formula & symmetry & case & expt. & method & remark & result \\
\hline
MnFe₂Ni₃ & Amm2 & - & - & HSE06 hybrid DFT & - & mean density of states in a window of roughly ±0.2 eV centred on EF 0.302 states/eV per atom; spin polarization P close to the Fermi level -23.70 %; highest spin moment of any atom 3.699 μ_B \\
Ni₃CuAl₃(11-20) & R3m & t_film = 4.0 Å & - & DFT (PBEsol) & - & magnetization M 0.19 Bohr magnetons per atom \\
Sn₂Ge₂SSe₇ & Pm & B_Ge defect (next to 2 S and 4 Se), 1 out of 4 & - & SevenNet-l3i5+D3(BJ) (machine-learned potential) & - & substitution energy 0.93 eV \\
SrO₃(100) & Aea2 & t_film = 8.8 Å & - & HSE12 & - & calculated Eg^dir 5.046 eV \\
Ba₄Au₃ & C2/m & - & - & DFT (PBEsol) & - & bulk modulus B 22 GPa \\
Nb₈W(110) & I4/mmm & t_film = 6.9 Å & - & r2SCAN meta-GGA & - & work function Φ 4.65 eV \\
CaMgYZn & F-43m & Al_Zn defect, 1 out of 8 & - & r2SCAN meta-GGA & - & substitution energy -0.34 eV \\
β-GaSe & P6₃/mmc & Ni_Se defect, 1 out of 16 & undoped GaSe (P63/mmc): band gap = 2.01 eV (295 K, photoluminescence peak) & optB86b-vdW & - & calculated maximum gap around the Fermi energy 0.524 eV; calculated E_LUMO − E_HOMO 0.524 eV \\
K₄IBrCl₂F₄ & Amm2 & - & - & HSE06 hybrid DFT & - & ΔE_mix vs. I4mm K₂BrClF₂ and I4mm K₂IClF₂ -2.561 meV atom⁻¹ \\
VNi₁₄Ga & P4/mmm & v_Ni⁰ defect (site 3 of 5), 32-atom supercell & - & r2SCAN+rVV10 & doubtful & mean density of states in a window of roughly ±0.4 eV centred on EF 1.003 states/eV per atom; spin polarization P close to the Fermi level -61.75 %; total magnetic moment per cell 12.72 μ_B; highest spin moment of any atom 0.977 μ_B \\
Ba₂Pd₄AuGe₃ & P-4m2 & Zn_Au defect, 1 out of 4 & - & r2SCAN meta-GGA & - & mean density of states in a window of roughly ±0.4 eV centred on EF 0.501 states/eV per atom \\
Ti₆IrBi & Pm-3 & - & - & PBEsol+DMFT & - & maximum PM-phase persistent d-shell moment 0.184 μ_B; maximum short-time (τ = 0) d-shell moment 1.663 μ_B \\
YI₃ & R-3 & two-dimensional structure, layer number N = 1 & - & rev-vdW-DF2 & - & electron affinity χ 3.75 eV \\
hexagonal TiB₂ & - & Ga_Ti defect, 1 out of 8 & - & HSE06 hybrid DFT & doubtful: it includes the strain energy of another functional's geometry & substitution energy 5.89 eV \\
InGa₅Se₂S₄ & Cm & two-dimensional structure, layer number N = 1 & - & r2SCAN+D3(BJ) & doubtful & electron affinity χ 3.88 eV \\
HfWN & P3m1 & - & - & rev-vdW-DF2 & - & mean density of states in a window of roughly ±0.4 eV centred on EF 0.370 states/eV per atom \\
Chevrel-phase YMo₆Se₈ & - & Mo_Se⁰ defect (next to 4 Mo), 30-atom supercell, referenced to the pure elements & - & DFT (PBEsol) & - & ΔEf 4.51 eV \\
WCuAl & P3112 & (0001) surface, 10.6 Å film & - & r2SCAN+SOC & - & work function Φ 4.55 eV \\
Ag₃Au₅Sn & Imm2 & - & - & r2SCAN+SOC & - & mean density of states in a window of roughly ±0.4 eV centred on EF 0.273 states/eV per atom; ΔE_mix vs. I4/mmm Ag₈Sn and I4/mmm Au₈Sn -56.61 meV atom⁻¹ \\
Sr₃MnN₃ & Cmcm & Cd_Mn defect, 1 out of 4 & - & PBEsol+DMFT & - & maximum PM-phase persistent d-shell moment 1.961 μ_B; maximum short-time (τ = 0) d-shell moment 2.418 μ_B \\
Ti2Nb & I4/mmm & (001) surface, 17.5 Å film & - & DFT-LDA & - & work function Φ 3.57 eV \\
Ag₈Zn₂Ga(001) & C2/m & t_film = 12.2 Å & - & SOGGA & - & mean density of states in a window of roughly ±0.2 eV centred on EF 0.361 states/eV per atom \\
ScWF6 & Fm-3m & neutral H interstitial, 32-atom cell & - & DFT (PBEsol) & - & mean density of states in a window of roughly ±0.4 eV centred on EF 0.923 states/eV per atom \\
Ba₂ScPd₄Sb₃ & P-4m2 & Bi_Sb defect (5-fold site), x_Bi = 16.7% & - & r2SCAN meta-GGA & - & mean density of states in a window of roughly ±0.4 eV centred on EF 0.539 states/eV per atom \\